Simulation summary

DFT (r2SCAN) gives PbNi2Tb5 [I4/mcm] a volume of 24.8 Å³ per atom.
r2SCAN+rVV10 predicts that chalcopyrite-type SnZnP2 has a volume of 22.4 Å³ per atom.
DFT (r2SCAN) predicts that Tl2Tc3Se6 [C2/c] has a volume of 24.4 Å³ per atom.
optB86b-vdW predicts that HgSb2O6 [P-31m] has a volume of 13.5 Å³ per atom.
r2SCAN+rVV10 gives PdRb2S2 [Immm] a volume of 25.9 Å³ per atom.
When RuAs2 (Pnnm) is measured, the volume is 16.61 Å³/atom (diffraction). DFT (r2SCAN) predicts that marcasite-type RuAs2 has a volume of 16.9 Å³ per atom.
DFT (r2SCAN) predicts that Li4AsCl [I41/amd] has a volume of 18.2 Å³ per atom.
DFT (PBE) gives SnAu2Th [Fm-3m] a volume of 23.4 Å³ per atom.
r2SCAN+rVV10 predicts that ZrPdAu [P4/mmm] has a volume of 17.7 Å³ per atom.
Experimentally, Pb2CrO5 (C2/m) has a volume of 16.27 Å³/atom (293 K, diffraction). DFT (r2SCAN) predicts that Pb2CrO5 [C2/m] has a volume of 16.2 Å³ per atom.
DFT (r2SCAN) gives Ru2Pd2Pt [P-3m1] a volume of 14.4 Å³ per atom.
DFT (PBE) gives Al6UTh [Fm-3m] a volume of 20.6 Å³ per atom.